First-principles data

| Compound | Space group | System | Method | Remark | Result | measured |
|---|---|---|---|---|---|---|
| 3R-TaSe2 | R3m | at 8 GPa | r2SCAN+D3(BJ) | - | change in volume -11.56 % | - |
| A15 Zr₃Au | No. 223 | - | DFT-LDA | - | density of states within about 0.2 eV of the Fermi level 1.117 states/eV per atom | - |
| cadmium metasilicate | No. 148 | in the ZnSiO₃ lattice | GGA-PBEsol | - | shear modulus (Hill average) 90.97 GPa; Young's modulus (Hill average) 249.8 GPa; elastic constant C11 562.4 GPa; elastic constant C12 295.8 GPa; elastic constant C13 251.7 GPa | - |
| Ag₄CoAl₅ | No. 123 | - | r²SCAN | - | volume 15 Å³ per atom | - |
| RhAgP₂O₈ | No. 12 | (001) plane strained biaxially by +1% | HSE | - | largest spin moment on one atom 0.640 μB | - |
| digallium tetrabromide | No. 164 | - | rev-vdW-DF2 | - | density of states within about 0.2 eV of the Fermi level 0.808 states/eV per atom; mean Fermi velocity 2.980 10⁵ m/s; shear modulus (Hill average) 7.66 GPa; Young's modulus (Hill average) 20.57 GPa; energy relative to the Cm structure 181.4 meV/atom; Poisson's ratio (Hill average) 0.343 | - |
| V₃As₂ | No. 83 | - | optB88-vdW+SOC | - | density of states within about 0.4 eV of the Fermi level 0.870 states/eV per atom; largest spin moment on one atom 1.494 μB; largest orbital moment on one atom, in size 0.014 μB | - |
| scandium orthoniobate | No. 141 | - | r²SCAN | - | energy of formation -3.2 eV per atom | - |
| caesium lead bromide | No. 63 | uniaxial strain ∥ [100]: -1% | revPBE0 | - | theoretical smallest direct gap 4.531 eV | - |
| MgCd2Hg2Se5 | I-4m2 | - | GGA-PBEsol | doubtful: it relaxed to a cell whose proportions differ from the given one's by over 8% | theoretical band gap 0.1 eV | - |
| cyclododecasulfur (elemental sulfur) | - | (010) plane strained biaxially by +1.6% | r2SCAN+D3(BJ) | - | volume 26 Å³ per atom | unstrained S (Pnnm): volume = 26.05 Å³/atom (diffraction) |
| HfZrIr₆B | No. 216 | (001) plane strained biaxially by -1.5% | AM05 | - | density of states within about 0.2 eV of the Fermi level 0.379 states/eV per atom | - |
| Mg₃Nb₂O₈ | No. 12 | - | r²SCAN | - | energy of formation -3.0 eV per atom | - |
| Mg2TaN3 | C2/c | - | MACE-MPA-0 (machine-learned potential) | - | shear modulus (Hill average) 63.50 GPa; Young's modulus (Hill average) 162.2 GPa; Poisson's ratio (Hill average) 0.277; longitudinal speed of sound in a polycrystal 5.838 km/s; transverse speed of sound in a polycrystal 3.241 km/s; elastic Debye temperature 463.9 K | - |
| MgAl₂GeO₆ | No. 164 | - | r2SCANh | - | theoretical smallest direct gap 1.514 eV | - |
| Re₃SnS₄Te₄ | No. 160 | - | MACE-MPA-0 (machine-learned potential) | - | volume 25 Å³ per atom | - |
| BeCdHgSe₃ | No. 156 | - | DFT-LDA | - | volume 24 Å³ per atom | - |
| Na₂AgTlF₆ | No. 146 | - | PET-MAD-S 1.6 (machine-learned potential) | - | shear modulus (Hill average) 12.87 GPa; Young's modulus (Hill average) 35.00 GPa; elastic constant C11 70.11 GPa; elastic constant C12 43.58 GPa; elastic constant C13 31.94 GPa; elastic constant C33 42.06 GPa | - |
| HfZr₂Pt₂NiAl₃ | No. 46 | - | r²SCAN | - | volume 17 Å³ per atom | - |
| B₄SbAsP₂ | No. 6 | +4.5% [010]/[001] shear strain | AM05 | doubtful: the gap is so narrow that the bands may be inverted | hole mass (harmonic mean over directions) 0.331 m_e | - |
| Cr₅Si | No. 164 | - | mBEEF | - | theoretical band gap 0.0 eV | - |
| Ca4SbBr5 | C2/m | - | PBEsol+D3(BJ) | - | mean electron mass 0.51 electron masses | - |
| stannic sulfide | - | free-standing 2D crystal | MS2 | - | mean electron mass 0.39 electron masses | - |
| YTi₂BiO₆ | No. 107 | - | PET-OMat-S (machine-learned potential) | without LO-TO splitting | top optical phonon 795 cm⁻¹ | - |
| Pt₄CuZn₃ | No. 139 | (110) plane strained biaxially by -3% | r²SCAN | - | lattice constant a 4.025 Å; lattice constant c 13.49 Å; density 15.84 g/cm³; mean distance to the nearest neighbour 2.623 Å; shortest distance from Pt to its first shell of neighbours 2.623 Å; longest distance from Pt to its first shell of neighbours 2.935 Å | - |
| Ba3Fe2SnO9 | P-3m1 | - | PBEsol+DMFT | - | largest lasting moment of a d shell in the paramagnet 3.878 μB; largest instantaneous moment of a d shell 4.025 μB | - |
| silicon(IV) fluoride | No. 15 | - | rVV10 | doubtful | hole mass (harmonic mean over directions) 7.024 m_e | - |
| InGaP₂ | No. 160 | - | GGA-PBEsol | - | mean electron mass 0.07 electron masses | InGaP2 (alloy, F-43m): electron mass = 0.092 m_e (film, optically detected cyclotron resonance) |
| Pb₃HgTe₄ | No. 166 | - | PET-MAD-S 1.6 (machine-learned potential) | - | lowest optical phonon at the zone centre (negative if imaginary) 28.59 cm⁻¹ | - |
| Ta₃Co₇MoAl | No. 156 | - | r²SCAN | doubtful | density 11.54 g/cm³; mean distance to the nearest neighbour 2.476 Å; lattice constant a 4.778 Å; lattice constant c 7.850 Å; mean distance from the Mo site to its 6 nearest neighbours 2.464 Å | - |
| RaSrSTe | R3m | on the lattice of BaSrSTe | r2SCAN+rVV10 | - | hole mass (harmonic mean over directions) 0.497 m_e | - |
| Y₃As₂ | No. 166 | - | MACE-MPA-0 (machine-learned potential) | - | volume 28 Å³ per atom | - |